DFT results

Crystal & Symmetry & Method & E$_f$ [eV per atom] & experimental value \\
\hline
cubic ordered HgTe$_{0.75}$Se$_{0.25}$ & P$\bar{4}$3m & r2SCAN+rVV10 & -0.17 & - \\
tetragonal Ga$_3$Mg$_5$ & I4/mcm & r2SCAN & -0.13 & - \\
NbW & Pm-3m & r2SCAN & -0.03 & - \\
SrTa2Cl12 & P-4 & r2SCAN+rVV10 & -1.90 & - \\
tetragonal GaH$_4$K & I4$_1$/amd & r2SCAN+rVV10 & -0.25 & - \\
Na2ZnSnO4 & P2/m & r2SCAN & -1.82 & - \\
tetragonal AcLiSb$_2$Se & I4/mmm & r2SCAN+rVV10 & -1.24 & - \\
(NH4)2PdCl6 & Fm-3m & HSE06+D3 & -0.68 & formation enthalpy = -244.2 kcal/mol \\
cubic Ca$_2$CuH$_6$Rh & Fm$\bar{3}$m & r2SCAN & -0.53 & - \\
rhombohedral CaLa$_3$N$_3$O & R3m & r2SCAN+rVV10 & -1.97 & - \\
perovskite H$_3$MgNa & - & r2SCAN & -0.30 & formation enthalpy = -145 kJ/mol (from hydrogen's equilibrium pressures) \\
rhombohedral CdHg$_2$Li$_4$Pd & R3m & r2SCAN & -0.35 & - \\
rhombohedral CaO$_8$Rb$_2$Sn$_3$ & R$\bar{3}$m & r2SCAN & -2.02 & - \\
scheelite-type AsLuO$_4$ & - & HSE06 & -2.44 & - \\
Th-Pa-Pd compound Th2PaPd5 & Amm2 & r2SCAN & -0.78 & - \\
K2Ge3O7 & C2/c & r2SCAN+rVV10 & -1.95 & - \\
B2 Mg$_{0.5}$Hg$_{0.5}$ & - & r2SCAN & -0.23 & formation enthalpy = -56.3 kJ/mol for MgHg (298 K, Knudsen effusion mass spectrometry) \\
orthorhombic Nb$_2$Pd$_3$S$_8$ & Pbam & r2SCAN & -0.82 & - \\
tetragonal Cl$_2$I$_4$Rb$_2$Te & I4/mmm & r2SCAN & -1.07 & - \\
FeP3 & Im-3 & r2SCAN & -0.29 & - \\
CsTl(NO3)2 & P-6m2 & r2SCAN & -0.79 & - \\
K5Pd2As2 & Cmcm & r2SCAN & -0.43 & - \\
LiBeBr3 & C2/m & r2SCAN+rVV10 & -1.35 & - \\
cubic CsKO & F$\bar{4}$3m & r2SCAN+rVV10 & -1.14 & - \\